Computed values

compound	space group	case	method	theoretical band gap Eg [eV]	measured
HfSSe	C2/m	nanosheet, 1 layer	r²SCAN	0.90	-
Fe₂Ni₃	Immm	-	DFT-LDA	0.00	-
Al₂PSb (112̄0)	P3m1	6.1 Å film	r²SCAN	0.84	-
Ca₂AsBr	P3m1	-	HSE06@PBE	2.45	-
In6Al	C2/m	(100) surface, 17.5 Å film	GGA-PBE	0.00	-
YIn2N3	Immm	(010) surface, 9.6 Å film	GGA-PBEsol	0.46	-
rhombohedral aluminium carbide (112̄0)	-	8.3 Å film	HSE06+D3(BJ)	1.68	bulk Al4C3 (R-3m): band gap = 2.3 eV (single crystal, optical absorption)
rutile titania (110)	P4₂/mnm	6.4 Å film	HSE	4.12	bulk TiO2 (rutile, P42/mnm): band gap = 3.0 eV
Co2GeSi	C2/m	(100) surface, 5.8 Å film	GGA-PBEsol	0.00	-
anduoite (ruthenium diarsenide)	-	(100) facet, 13.6 Å film	GGA-PBE	0.00	bulk RuAs2 (Pnnm): optical gap = 0.8 eV (300 K, direct, approximate)
rock-salt lithium bromide (001)	-	8.3 Å film	HSE06@PBE	5.93	bulk LiBr (Fm-3m): band gap = 7.6 eV
PtSeTe (112̄0)	P3m1	5.9 Å film	optB88-vdW	0.00	-
Ta4AsP3	C2	-	HSE	0.00	-
CsK₃S₆	Cm	-	HSE	2.50	-
Zn2Ga3AlO8	R-3m	-	GGA-PBEsol	2.79	-
beta-mercuric sulfide (110)	-	6.2 Å film	PW91	0.98	HgS (F-43m): optical gap = 0.54 eV (film, absorption edge from transmission and reflection)